Computed values

Zn2PbO3 (Immm)
functional: DFT (LDA)
CBM effective mass: 0.91 m_0

Ti (Fd-3m)
functional: SevenNet-l3i5 (machine-learned potential)
bulk modulus K: 75 GPa
measured: Ti (hcp, P63/mmc): bulk modulus 110 GPa

W2B (I4/mcm), -2.25% uniaxial strain along [001], other dimensions held
functional: DFT (LDA)
density of electronic states g(E) within roughly 0.2 eV on either side of the Fermi level: 0.593 states/eV per atom

CuV2O6 (copper metavanadate) (Amm2)
functional: MACE-MPA-0+D3(BJ) (machine-learned potential)
G_VRH: 20.77 GPa
Young's modulus E in the Hill approximation: 55.84 GPa
isotropic Poisson ratio (VRH): 0.344
longitudinal wave speed cL in a polycrystal: 5.203 km/s
aggregate shear-wave velocity VS: 2.536 km/s
Debye temperature from elastic wave velocities: 344.4 K

Ta2MoSe3Te3 (P3m1)
functional: rev-vdW-DF2
density of electronic states g(E) within roughly 0.2 eV on either side of the Fermi level: 0.547 states/eV per atom

CdAg2SiS2Se2 (C2), +0.8% biaxial strain in the (001) plane
functional: DFT-r2SCAN
optical absorption threshold at 10 per micron: 2.783 eV
589 nm reflectivity: 22.72 %
index of refraction at 589 nm: 2.809
k (589 nm): 0.174
index of refraction at 193 nm: 2.216
k (193 nm): 1.520

AlCu4Co2 (R3m)
functional: DFT-HSE06
theoretical E_gap: 0.0 eV

C4Br4S3 (P-1), at 2 GPa
functional: HSE06+D3
theoretical E_gap: 2.4 eV

WO3 (P-421m), +1% biaxial strain in the (110) plane
functional: MACE-MPA-0 (machine-learned potential)
atomic volume: 15 Å³/atom
measured: unstrained WO3 (P21/c): volume 13.22 Å³/atom (diffraction)

ordered RhAl0.625Ga0.375 (P1), P1 order with 50% unlike pairs
functional: DFT-r2SCAN
E_f: -0.9 eV/atom

HfSnGe2O8 (C2/m)
functional: MACE-MPA-0 (machine-learned potential)
E_f: -2.2 eV/atom

Nb3Sn2 (P4/mbm)
functional: DFT-PBEsol
density of electronic states g(E) within roughly 0.2 eV on either side of the Fermi level: 0.763 states/eV per atom

WC (tungsten carbide) (P4/nmm)
functional: rSCAN
E_f: 0.2 eV/atom
measured: WC (P-6m2): formation enthalpy -37.7 kJ/mol (298 K)

AuNi3Nb8 (C2/m)
functional: DFT-r2SCAN
Debye temperature from elastic wave velocities: 357.9 K

CrInO2 (C2/m)
functional: MS-B86bl
density of electronic states g(E) within roughly 0.4 eV on either side of the Fermi level: 0.066 states/eV per atom
max. atomic spin moment ms: 2.815 Bohr magnetons

Ag5CuLa4 (Amm2)
functional: DFT-PBEsol
lowest zone-centre optic mode frequency (negative when imaginary): 29.70 cm^-1